First-principles data

vdW-DF-cx gives B1 zirconium nitride (remark: without LO-TO splitting) a highest Γ-point phonon frequency of 493 cm^-1.
When FePt (P4/mmm) is measured, the net moment is 1.7 μB/atom. PBE predicts that FePt in Imm2 has a magnetic moment per atom of 1.61 Bohr magnetons per atom.